DFT results

formula  symmetry  system  experimental value  functional  remark  ionization energy [eV]
ZrTiO4  P-421m  (100) surface, 9.4 Å film  -  DFT-LDA  -  7.75
CsNaZnS₂  -  slab model of the (001) surface, ca. 8 Å thick, in the ordered crystal's own setting  -  BLYP  -  3.67
(010) Cu₂CdGeS₃Te surface  #8  7.9 Å thick layer  -  HISS+SOC  -  6.53
(110) Bi₂OSF₂ surface  #26  6.9 Å thick layer  -  GGA-PBEsol  -  6.44
Hf3Ti2Se10  C2/m  sheet, 1 layer  -  r²SCAN+D3(BJ)-ATM  -  5.59
Zn2NBr  Pna21  (100) surface, 15.5 Å film  -  GGA-PBEsol  -  5.72
(010) MgHgZnS₃ surface  #44  8.0 Å thick layer  -  SCAN  -  6.02
(100) Rb₄IrO₄ surface  #87  12.2 Å thick layer  -  GGA-PBEsol  not the ground state  1.52
(100) Tl₅Br₄I surface  #12  20.3 Å thick layer  -  GGA-PBEsol  -  5.17
(001) SiGe surface  #91  hydrogen-terminated film, 9.7 Å thick  -  HISS  -  5.52
(001) Ag₄TeO₅ surface  #87  5.9 Å thick layer  -  HISS  doubtful: this k-mesh is coarse for a metal  6.17
In2Ga2S3Se3  C2  (100) surface, 4.8 Å film  -  HSE  -  6.42
(010) P₄N₆O surface  #58  6.9 Å thick layer  -  TASK  -  6.83
Hf2Pt3S7Se3  Cm  sheet, 2 layers  -  optB88-vdW  doubtful  5.55
(001) Ba₂PN₃ surface  #2  12.5 Å thick layer  -  DFT-LDA  -  2.85
(100) In₃Al₂Sb₅ surface  #44  4.5 Å thick layer  -  HSE  -  5.32
HgZn3STe3  P3m1  (11-20) surface, 10.6 Å film  -  GGA-PBEsol  -  5.07
Hg₃ZnS₄  -  slab model of the (010) surface, ca. 8 Å thick, in the ordered crystal's own setting, outermost S sites occupied by Se  -  DFT-LDA  -  5.50
(112̄0) MgY₂CoO₆ surface  #148  10.8 Å thick layer  -  r²SCAN+rVV10  -  6.04
Sn2GeSi  P21/m  (010) surface, 6.4 Å film, hydrogen-capped  -  r²SCAN  -  4.83
(110) Cs₂PtF₆ surface  #225  6.3 Å thick layer  -  vdW-DF-C09  -  6.43
Ge₂SSe  #26  ultrathin sheet, 3 layers thick  Ge2SSe (alloy, Pnma): ionisation energy 5.6 eV (XPS)  PBE0@PBE  doubtful  4.95
(101̄1) MgCoO₃ surface  #148  8.1 Å thick layer  -  HISS  -  7.00
(100) orthorhombic antiperovskite Ba₃GeO surface  -  11.3 Å thick layer  -  SOGGA  -  1.77
Rb2NaIrCl6  P-3m1  (11-20) surface, 10.5 Å film  -  GGA-PBEsol  -  5.24
LaTaO4  I41/a  (101) surface, 4.9 Å film  -  vdW-DF-C09  -  6.71
(001) Mg₄VO₅ surface  #87  8.5 Å thick layer  -  r²SCAN  not the ground state  1.85
LaScAgGa  F-43m  (110) surface, 5.1 Å film  -  r²SCAN  -  2.76
PdF3  P321  (10-10) surface, 6.3 Å film  -  HSE  -  9.01
AlGeP  P3m1  (11-20) surface, 3.9 Å film  -  GGA-PBEsol  -  5.32
Cs2OsCl5Br  I4mm  (100) surface, 10.9 Å film  -  HSE12s  -  6.50
Ga2AsBi  I-42d  (110) surface, 14.9 Å film  -  EV93  -  4.06